{"compound": "YLu3S8", "space_group": "P1", "method": "r2SCAN", "V/N [Å³ per atom]": 22.0}
{"compound": "Hf2BTe", "space_group": "R-3m", "method": "LDA", "V/N [Å³ per atom]": 18.0}
{"compound": "SrSnO3", "space_group": "R-3", "method": "PBEsol", "V/N [Å³ per atom]": 14.7, "lab value": "SrSnO3 (Pnma): volume = 13.07 Å³/atom (diffraction)"}
{"compound": "wurtzite Si0.5Ge0.5", "system": "at 2 GPa", "method": "r²SCANh", "V/N [Å³ per atom]": 20.7}
{"compound": "BaSr2CaTe4", "space_group": "P2/m", "system": "-0.5% biaxial strain in the (100) plane", "method": "PET-OMAD-S+D3(BJ) (machine-learned potential)", "V/N [Å³ per atom]": 34.5}
{"compound": "rock-salt InSe", "space_group": "Fm-3m", "method": "PBEsol", "V/N [Å³ per atom]": 24.6}
{"compound": "AgInGeTeS3", "space_group": "P1", "method": "PET-OMat-S (machine-learned potential)", "V/N [Å³ per atom]": 28.0}
{"compound": "Nb3Co2In3", "space_group": "P-62m", "method": "MACE-MPA-0 (machine-learned potential)", "V/N [Å³ per atom]": 17.2}
{"compound": "ordered Hf0.25Zr0.75Pd2", "space_group": "Immm", "method": "PBEsol", "V/N [Å³ per atom]": 16.7}
{"compound": "phi-AgIn2", "space_group": "I4/mcm", "system": "at 2 GPa", "method": "r2SCAN", "V/N [Å³ per atom]": 21.8, "lab value": "AgIn2 (I4/mcm) at ambient pressure: volume = 22.17 Å³/atom (diffraction)"}
{"compound": "AgLiIn2Se4", "space_group": "I-4", "method": "MACE-MPA-0 (machine-learned potential)", "V/N [Å³ per atom]": 28.0}
{"compound": "MnMoS4", "space_group": "P2/m", "method": "rVV10", "remark": "doubtful", "V/N [Å³ per atom]": 18.6}
{"compound": "RbScGeCl6", "space_group": "P312", "system": "-0.75% biaxial strain in the (10-10) plane", "method": "r2SCAN", "V/N [Å³ per atom]": 31.3}
{"compound": "ordered BCl1.5I1.5", "space_group": "Pm", "system": "at 4.5 GPa", "method": "HSE06+D3", "V/N [Å³ per atom]": 25.8}
{"compound": "HgP2", "space_group": "P63/mmc", "method": "HSE06", "remark": "doubtful: it relaxed to a cell whose proportions differ from the given one's by over 8%", "V/N [Å³ per atom]": 24.2}
{"compound": "AgSbF4", "space_group": "P4/mmm", "method": "PBEsol+D4", "V/N [Å³ per atom]": 14.3}
{"compound": "TiNb2C2", "space_group": "Immm", "method": "PET-MAD-S 1.6 (machine-learned potential)", "V/N [Å³ per atom]": 12.8}
{"compound": "Ag2GaBSSe3", "space_group": "P1", "method": "PBEsol+D3(BJ)", "V/N [Å³ per atom]": 19.8}
{"compound": "CaMnRhP2", "space_group": "I-4m2", "method": "PET-OMat-S (machine-learned potential)", "V/N [Å³ per atom]": 15.5}
{"compound": "SnWMoS6", "space_group": "Cm", "system": "+1% uniaxial strain along [010]", "method": "r²SCAN+D3(BJ)", "V/N [Å³ per atom]": 19.8}
{"compound": "Hf8Rh2AgAu", "space_group": "I4/mmm", "method": "r²SCAN+SOC", "V/N [Å³ per atom]": 19.5}
{"compound": "In3Al2NSb4", "space_group": "R3m", "method": "r2SCAN", "V/N [Å³ per atom]": 28.6}
{"compound": "Heusler MnCo2Si", "system": "+4.5% biaxial strain in the (110) plane", "method": "MACE-MPA-0 (machine-learned potential)", "V/N [Å³ per atom]": 11.7, "lab value": "unstrained MnCo2Si (Fm-3m): volume = 11.09 Å³/atom (diffraction)"}
{"compound": "La3YRh4", "space_group": "Cm", "method": "N12", "V/N [Å³ per atom]": 22.5}
{"compound": "AgAuCdGeTe4", "space_group": "I-4", "method": "GAM", "V/N [Å³ per atom]": 35.2}
{"compound": "Mo2RhPt", "space_group": "Pmmm", "method": "BEEF-vdW", "V/N [Å³ per atom]": 15.2}
{"compound": "Cs2HgPbSe4", "space_group": "I-4", "method": "SOGGA11", "V/N [Å³ per atom]": 46.8}
{"compound": "Na2PbBr4", "space_group": "Cmmm", "method": "MACE-MPA-0 (machine-learned potential)", "V/N [Å³ per atom]": 33.7}
{"compound": "Ca2Mg3Au", "space_group": "R-3m", "method": "PBEsol", "V/N [Å³ per atom]": 24.5}
{"compound": "K2CaCdSb2", "space_group": "P-4m2", "system": "+1.2% uniaxial strain along [100]", "method": "HSE06", "V/N [Å³ per atom]": 35.3}
{"compound": "ZrPd2Au", "space_group": "I4/mmm", "system": "at 5 GPa", "method": "r2SCAN", "V/N [Å³ per atom]": 16.3}
{"compound": "Ta2C", "space_group": "Fd-3m", "method": "r²SCAN+SOC", "V/N [Å³ per atom]": 13.9, "lab value": "Ta2C (P-3m1): volume = 13.77 Å³/atom (293 K, diffraction)"}